| formula | symmetry | theory | volume [Å³ per atom] | experiment |
|---|---|---|---|---|
| Ni4MgMnSn2 | P4/mmm | SevenNet-0 (machine-learned potential) | 14.2 | - |
| La2YS3 | No. 71 | PBE | 23.9 | - |
| Mo2SSe2Te | P21/m | r2SCAN+D3(BJ) | 21.5 | - |
| B4AsPSb2 | P-42m | PBEsol | 15.1 | - |
| aluminium trifluoride | No. 166 | PBEsol | 11.7 | AlF3 (R-3c): volume = 10.92 Å³/atom (diffraction) |
| ordered Hf0.5Ti0.5Si | No. 11 | SevenNet-0 (machine-learned potential) | 16.2 | - |
| ditantalum pentoxide | No. 65 | PBEsol | 13.8 | Ta2O5 (Pmmm): volume = 12.73 Å³/atom (diffraction) |
| ordered Al0.75Ga0.25P | No. 215 | r2SCAN+SOC | 20.5 | - |
| LaYRu6Si4 | No. 191 | PET-MAD-S 1.6 (machine-learned potential) | 16.3 | - |
| ZrTaMoWSi8 | No. 3 | r²SCAN | 14.5 | - |
| rutile molybdenum(IV) oxide | - | SevenNet-0 (machine-learned potential) | 12.2 | volume = 11.02 Å³/atom (diffraction) |
| B1 burnt lime | - | rigid-ion Morse (force field) | 13.6 | volume = 13.94 Å³/atom (298 K, diffraction) |